Formula & Symmetry & Case & observed & Theory & Result \\
\hline
GaMoNi$_{14}$ & No. 123 & - & - & LDA & mean density of states in a window of roughly ±0.4 eV centred on E$_{F}$ 1.481 states/eV per atom; spin polarization near E$_{F}$ -26.78 %; maximum local spin moment 0.614 μB \\
Mo$_{4}$Nb$_{3}$W & No. 123 & Ti$_{\mathrm{W}}$ defect, 1-in-4 replacement & - & HSE06 & mean density of states in a window of roughly ±0.4 eV centred on E$_{F}$ 0.536 states/eV per atom \\
Si$_{5}$Ta$_{2}$Zr$_{4}$ & No. 12 & - & - & AM05 & mean density of states in a window of roughly ±0.4 eV centred on E$_{F}$ 0.459 states/eV per atom \\
Ruddlesden–Popper LaMn$_{2}$O$_{7}$Sr$_{2}$ & - & - & ordered moment 2.63 μB (bilayer Ruddlesden-Popper, tetragonal, type-A AFM, for Mn, 20 K, single crystal neutron diffraction) & BEEF-vdW & mean density of states in a window of roughly ±0.4 eV centred on E$_{F}$ 0.117 states/eV per atom; spin polarization near E$_{F}$ 53.99 %; maximum local spin moment 3.161 μB \\
Mo2Ru3Ni & P-6m2 & W substituting for Mo, 25% W & - & r2SCAN & mean density of states in a window of roughly ±0.4 eV centred on E$_{F}$ 1.020 states/eV per atom; spin polarization near E$_{F}$ -12.86 % \\
Ge$_{7}$Si$_{6}$Sn$_{3}$ & No. 8 & - & - & HISS & mean density of states in a window of roughly ±0.4 eV centred on E$_{F}$ 0.011 states/eV per atom \\
O$_{8}$W$_{3}$ & No. 13 & Mo$_{\mathrm{W}}$ defect (site 1 of 2), 1-in-12 replacement & - & r2SCAN & mean density of states in a window of roughly ±0.4 eV centred on E$_{F}$ 0.169 states/eV per atom; spin polarization near E$_{F}$ 47.03 %; total magnetic moment per cell 1.999 μB; maximum local spin moment 1.575 μB \\
CoMnNi$_{8}$Pd$_{2}$ & No. 2 & - & - & PBEsol & mean density of states in a window of roughly ±0.4 eV centred on E$_{F}$ 1.342 states/eV per atom; spin polarization near E$_{F}$ -48.57 %; isotropic shear modulus μ (Hill approximation) 95.79 GPa; Young's modulus (Voigt–Reuss–Hill average) 249.5 GPa; max. Γ phonon freq. (computed cell) 305.6 cm^-1; maximum local spin moment 3.272 μB \\
Mo$_{3}$Se$_{6}$TaTe$_{2}$ & No. 156 & Bi$_{\mathrm{Se}}$ defect (site 1 of 6), 1-in-18 replacement & - & r2SCAN & mean density of states in a window of roughly ±0.4 eV centred on E$_{F}$ 0.339 states/eV per atom; spin polarization near E$_{F}$ -1.98 %; total magnetic moment per cell 2.174 μB; maximum local spin moment 0.369 μB \\
HfMgPt$_{2}$Sr & No. 119 & Pd$_{\mathrm{Pt}}$ defect, 1-in-10 replacement & - & HISS & mean density of states in a window of roughly ±0.4 eV centred on E$_{F}$ 0.470 states/eV per atom \\
CGeSiSn & No. 6 & V$_{\mathrm{Ge}}^{0}$ defect (next to 3 Si and 1 Sn), 32-atom host supercell & - & r2SCAN+SOC & mean density of states in a window of roughly ±0.4 eV centred on E$_{F}$ 0.138 states/eV per atom \\
Ag$_{6}$MgY & No. 12 & Ta$_{\mathrm{Y}}$ defect, 1-in-4 replacement & - & rev-vdW-DF2 & mean density of states in a window of roughly ±0.4 eV centred on E$_{F}$ 0.365 states/eV per atom \\
Ag$_{3}$Cu$_{3}$Sc$_{4}$ & No. 38 & - & - & r2SCAN+SOC & mean density of states in a window of roughly ±0.4 eV centred on E$_{F}$ 0.604 states/eV per atom \\
Au$_{6}$Bi$_{2}$Ge & No. 147 & - & - & HSE06 & mean density of states in a window of roughly ±0.4 eV centred on E$_{F}$ 0.278 states/eV per atom \\
V$_{3}$W & No. 123 & neutral vanadium on the W site, 32-atom host supercell & - & MS0 & mean density of states in a window of roughly ±0.4 eV centred on E$_{F}$ 1.383 states/eV per atom \\
HfTi3Pd2 & P4mm & - & - & MS-B86bl & mean density of states in a window of roughly ±0.4 eV centred on E$_{F}$ 0.714 states/eV per atom \\